{"formula": "ordered In0.5Al0.25Ga0.25P0.5As0.5", "sg": "Fmm2", "xc": "r2SCAN", "bulk modulus K [GPa]": 72}
{"formula": "ordered ZnTe0.25Se0.75", "sg": "P-43m", "xc": "Stillinger-Weber (force field)", "bulk modulus K [GPa]": 72}
{"formula": "Ge2AsP", "sg": "Cm", "xc": "PET-OMAD-S+D3(BJ) (machine-learned potential)", "bulk modulus K [GPa]": 52}
{"formula": "ordered Sn0.25Ge0.25Si0.5O2", "sg": "C2", "xc": "LDA", "bulk modulus K [GPa]": 18}
{"formula": "InGaSb2", "sg": "P3m1", "xc": "SevenNet-0 (machine-learned potential)", "bulk modulus K [GPa]": 36}
{"formula": "EuGeN2", "sg": "P3m1", "xc": "PET-OMat-S (machine-learned potential)", "bulk modulus K [GPa]": 83}
{"formula": "Hf2VC3", "sg": "Immm", "xc": "PET-OMat-S (machine-learned potential)", "bulk modulus K [GPa]": 241}
{"formula": "LaZn3PbSi", "sg": "P6_3/mmc", "xc": "PET-OMat-S (machine-learned potential)", "bulk modulus K [GPa]": 58}
{"formula": "Li2NbBiO6", "sg": "R-3", "xc": "SevenNet-l3i5 (machine-learned potential)", "bulk modulus K [GPa]": 121}
{"formula": "ordered ZrBr1.5Cl2.5", "sg": "P1", "xc": "PET-MAD-S 1.6+D3(BJ) (machine-learned potential)", "bulk modulus K [GPa]": 12}
{"formula": "Pt2Pd3", "sg": "C2/m", "xc": "EAM (force field)", "bulk modulus K [GPa]": 254}
{"formula": "Mg2GeO4", "sg": "I-42d", "xc": "rigid-ion Morse (force field)", "bulk modulus K [GPa]": 104, "observed": "Mg2GeO4 (Pnma): bulk modulus 124.6 GPa (powder, synchrotron XRD in a diamond-anvil cell)"}